Simulation summary

compound; space group; system; expt.; theory; remark; result
CGa4Cl6O; R3m; -; -; SevenNet-0+D3(BJ) (machine-learned potential); -; E_form -0.84 eV/atom
Cu2Pb3Se2Te3; R3m; -; -; r2SCAN meta-GGA; -; DOS near EF (about ±0.2 eV) 0.515 states/eV per atom
NbMoVCrC2; P4mm; -; -; MACE-MPA-0 (machine-learned potential); -; bulk modulus B 278 GPa
InAl3AsSb3; Cm; +3% biaxial strain parallel to (001), zero out-of-plane strain; -; SevenNet-0 (machine-learned potential); without LO-TO splitting; highest phonon wavenumber at q = 0 (without LO–TO splitting) 271 cm⁻¹
Fe3Ni2; C2/m; -; Fe0.6Ni0.4 (alloy, Fm-3m): saturation moment per atom 1.78 μB (magnetisation); HSE06 hybrid DFT; -; magnetic moment per atom 2.11 μB/atom
MgRhN; P4/mmm; -; -; PBEsol+DMFT; -; calculated band gap 0.00 eV
Hg5S4Te; I-4m2; -; -; r2SCAN meta-GGA; -; atomic volume 27.8 Å³ per atom
RbCd4P2As; R-3m; +1.5% biaxial strain parallel to (0001), zero out-of-plane strain; -; r2SCAN meta-GGA; -; calculated band gap 0.19 eV
Sc2CrAuC; P4/mmm; under 4 GPa; -; DFT (PBEsol); -; lowest zone-center optical phonon frequency (negative if imaginary) 98.30 cm⁻¹
ZrPd2Cu; I4/mmm; in the unit cell of ZrPd2Au; -; r2SCAN meta-GGA; -; "DOS near EF (about ±0.2 eV) 0.411 states/eV per atom; average Fermi velocity 5.084 10⁵ m/s; direction-averaged Drude plasma frequency 4.410 eV; in-plane Drude plasma frequency 4.486 eV; bare c-axis plasma frequency ωp,c 4.255 eV; ρ × λ (directional average) 14.56 10⁻¹⁶ Ω m²"
Cu2InGaSe3S; P1; -; -; DFT (PBEsol); -; E_form -0.46 eV/atom
SrCoZn6; P4/mmm; -; -; r2SCAN meta-GGA; -; "DOS near EF (about ±0.2 eV) 0.458 states/eV per atom; spin polarization ratio near the Fermi energy -7.93 %; largest local spin magnetic moment μ_spin 1.696 Bohr magnetons"
Ge4SiC3; P3m1; -; -; GFN1-xTB (tight binding); without LO-TO splitting; highest phonon wavenumber at q = 0 (without LO–TO splitting) 1045 cm⁻¹
NaAgCdSnO4; I-4; -; -; HSE06 hybrid DFT; -; E_form -1.12 eV/atom
HfNiBi; F-43m; +1.5% biaxial strain in the (110) plane; -; HSE06 hybrid DFT; -; atomic volume 20.1 Å³ per atom
LuMn2Sb2; P-3m1; -; -; AM05+U; -; "DOS near EF (about ±0.2 eV) 0.705 states/eV per atom; largest local spin magnetic moment μ_spin 3.373 Bohr magnetons"
MgCdSTe; P3m1; +0.5% uniaxial strain parallel to [0001]; -; HSEsol; -; lowest zone-center optical phonon frequency (negative if imaginary) 40.55 cm⁻¹
Sr4Au6GaSi; Fmm2; -; -; DFT (PBEsol); -; "DOS near EF (about ±0.4 eV) 0.470 states/eV per atom; maximum zone-centre vibrational frequency of the computational cell 314.0 cm⁻¹"
Au2HgGeS2Te2; C2; -; -; DFT (PBEsol); -; average Au-site bond length (4 nearest neighbors) 2.785 Å
Cu2ZnSiS2Te2; C2; under biaxial strain of +1.5% in the (001) plane; -; DFT-LDA; -; calculated direct band gap 0.571 eV
InAl2P2N; I-4m2; -; -; PET-OMat-S (machine-learned potential); without LO-TO splitting; highest phonon wavenumber at q = 0 (without LO–TO splitting) 471 cm⁻¹
SrRuTeO6; P312; -0.8% uniaxial strain parallel to [0001]; -; HSE06 hybrid DFT; -; "unit-cell edge length a 5.225 Å; c lattice constant 5.338 Å; density 5.425 g/cc; mean distance to the closest neighbouring atom 2.004 Å; smallest first-neighbour distance of ruthenium 1.985 Å; d_max from Ru to its first coordination shell 1.985 Å"
AgAuICl; Cm; -; -; WC; -; atomic volume 32.9 Å³ per atom
InFeF6; P-1; -0.5% uniaxial strain parallel to [11-20]; -; r2SCAN meta-GGA; -; "maximum zone-centre vibrational frequency of the computational cell 610.9 cm⁻¹; largest local spin magnetic moment μ_spin 4.190 Bohr magnetons"
CaCuGeSi2; I4mm; in the unit cell of CaPtGeSi2; -; DFT (PBEsol); -; electron-phonon resistivity at 300 K 19.5 μΩ-cm
CdZn4S2Te3; R3m; under biaxial strain of -1.6% in the (10-10) plane; -; DFT (PBEsol); -; calculated band gap 0.36 eV
HfOs4Pt; F-43m; -; -; SevenNet-l3i5 (machine-learned potential); -; atomic volume 16.4 Å³ per atom
FrAlS2; C2/c; -; -; r2SCAN meta-GGA; -; calculated direct band gap 3.768 eV
tetradymite-type Sb2SeTe2; R-3m; -; volume 30.32 Å³/atom (302 K, diffraction); MACE-MPA-0+D3(BJ) (machine-learned potential); -; atomic volume 29.8 Å³ per atom
CdInPS; R3m; -; -; HISS; -; atomic volume 25.2 Å³ per atom
CaSn3Se4; Pm-3m; -; -; PET-OMAD-S (machine-learned potential); -; atomic volume 26.2 Å³ per atom
Zr3ZnGa3Ge2; P-62m; -; -; r2SCAN meta-GGA; -; atomic volume 17.4 Å³ per atom